First-principles data

- AlInGa2As4 (P-42m): LDA average volume per atom 23 Å³ per atom
- rhombohedral SbI3 (R-3): PET-OMat-S+D3(BJ) (machine-learned potential) average volume per atom 40 Å³ per atom [experimental value: volume 42.20 Å³/atom (diffraction)]
- BaCu2As2 (I4/mmm): GGA-PBEsol average volume per atom 20 Å³ per atom
- ordered GaP0.5As0.5 (P3m1, #156): SevenNet-0 (machine-learned potential) average volume per atom 22 Å³ per atom
- ordered Ga0.5Al0.5Sb0.5As0.5 (Cm, #8): PET-MAD-S 1.6 (machine-learned potential) average volume per atom 26 Å³ per atom
- Pb2Sn2MgSe3Te2 (Cm, #8): SevenNet-0 (machine-learned potential) average volume per atom 30 Å³ per atom
- IrAlNb6 (Pm-3, #200): PET-OMat-S (machine-learned potential) average volume per atom 18 Å³ per atom
- CdHg5Se3S3 (Pm): GGA-PBE average volume per atom 29 Å³ per atom
- AlCu2Ni (R-3m, #166): MACE-MPA-0 (machine-learned potential) average volume per atom 12 Å³ per atom
- ordered Zn0.5Cd0.5In2O4 (F-43m, #216): MACE-MPA-0 (machine-learned potential) average volume per atom 14 Å³ per atom
- ordered Ba0.5Sr0.5Zr0.5Ti0.5O3 (Pmmm, #47): LDA average volume per atom 13 Å³ per atom
- zinc-blende CuCl: PET-OMAD-S (machine-learned potential) average volume per atom 18 Å³ per atom [experimental value: volume 19.90 Å³/atom (diffraction)]